Ir2CoNi5Si8 (Pm, No. 6), +4.5% biaxial strain in the (001) plane
functional: PET-OMat-S (machine-learned potential)
strain energy per atom: 38.64 meV atom⁻¹
average of the two in-plane principal stresses (tension taken as positive): 9.822 GPa

HfNbO4 (I4_1/a, No. 88)
functional: r²SCAN
formation energy per atom: -3.13 eV/atom

Zr3CN2 (C2/m, No. 12), +1% uniaxial strain along [100]
functional: GGA-PBE
unit-cell parameter a: 17.18 Å
lattice parameter b: 3.271 Å
c-axis lattice parameter: 5.666 Å
density ρ: 6.946 g/cm3
nearest-neighbor distance averaged over all atoms: 2.304 Å
minimum first-shell coordination distance d_min of C: 2.292 Å

K6BiAs (P4/mmm, No. 123)
functional: DFT-LDA
formation energy per atom: -0.46 eV/atom

L12 MnPt3, spins alternating (111) planes
functional: GGA-PBEsol
total magnetic moment per atom: 0.00 Bohr magnetons per atom
lab value: MnPt3 (Cu3Au type, Pm-3m): saturation moment per atom = 1.01 μB (0 K, ordered state)

fcc copper, at 9 GPa
functional: GFN1-xTB (tight binding)
atomic volume: 12.7 Å³ per atom
lab value: Cu (Fm-3m) at ambient pressure: volume = 11.58 Å³/atom (diffraction)

WMoS2Se2 (P3m1, No. 156), -1% biaxial strain in the (0001) plane
functional: PBE+D3(BJ)
out-of-plane strain normal to (0001): 0.368 %

Mn5CoO8 (C2/m, No. 12)
functional: PBE+U
largest atomic spin magnetic moment: 4.570 μB

Sn3Si3N8 (R3, No. 146)
functional: mBJ
electron effective mass: 0.28 m_e

fluorite-type lutetium dihydride (Fm-3m, No. 225)
functional: r²SCAN
D(E) averaged from about 0.2 eV below to about 0.2 eV above EF: 0.180 states/eV per atom
average Fermi velocity: 7.736 10⁵ m/s

YSc2N3 (P-3m1, No. 164)
functional: GGA-PBE
compression modulus: 182 GPa

Na2Ag3Cl5 (C2/m, No. 12), -1% biaxial strain in the (100) plane
functional: SevenNet-l3i5 (machine-learned potential)
strain energy per atom: 0.576 meV atom⁻¹
average of the two in-plane principal stresses (tension taken as positive): -0.416 GPa